Computed values

| crystal | space group | method | volume per atom [A^3/atom] | observed |
|---|---|---|---|---|
| Ir2Si2Y | I4/mmm | CHGNet 0.3.0 (machine-learned potential) | 16.6 | Ir2Si2Y (P4/nmm): volume 16.12 Å³/atom (293 K, diffraction) |